First-principles data

Compound & Space group & Method & Remark & Calculated band gap [eV] & experiment \\
\hline
orthorhombic Ga$_{2}$Au$_{2}$Li & Pmmn & r2SCAN+rVV10 & - & 0.00 & - \\
triclinic ScTe$_{5}$ & P$\bar{1}$ & HSE06 & - & 0.88 & - \\
tetragonal AlAu$_{3}$Pd$_{4}$ & I4/mmm & r2SCAN & - & 0.00 & - \\
gamma-Y$_{2}$Si$_{2}$O$_{7}$ & - & G0W0 with spin-orbit coupling & - & 7.77 & - \\
monoclinic Y$_{4}$Te$_{2}$SeS$_{4}$ & C2/m & HSE06 & - & 2.18 & - \\
orthorhombic AlSiP$_{3}$ & Pnma & r2SCAN & - & 0.52 & - \\
monoclinic Zn$_{2}$HgTe$_{3}$ & Cc & DD-r2SCANH with spin-orbit coupling & - & 1.26 & - \\
monoclinic Tm$_{2}$CaTe$_{4}$ & P2/m & HSE06 & 4f levels left out & 1.28 & - \\
MgAl2SiN4 & I-42m & DD-RSH-CAM & - & 5.50 & - \\
stannite InZn$_{2}$CuS$_{4}$ & - & vdW-DF-cx & - & 0.79 & - \\
hexagonal MoNbTe$_{4}$ & P$\bar{6}$m2 & optB86b-vdW & - & 0.00 & - \\
rhombohedral FeLa$_{2}$LiO$_{6}$ & R$\bar{3}$ & HSE06 & - & 2.75 & - \\
rhombohedral InYO$_{3}$ & R$\bar{3}$ & r2SCAN & - & 3.65 & InYO3 (P63cm): band gap = 3.8 eV (powder, diffuse reflectance edge) \\
monoclinic Al$_{2}$Ca$_{4}$Si$_{2}$O$_{11}$ & C2 & r2SCAN & - & 5.57 & - \\
orthorhombic PtK$_{2}$S$_{2}$ & Immm & r2SCAN+rVV10 & - & 1.49 & - \\
tetragonal CdBeSi$_{2}$As$_{4}$ & I$\bar{4}$ & DD-RSH-CAM with spin-orbit coupling & - & 1.69 & - \\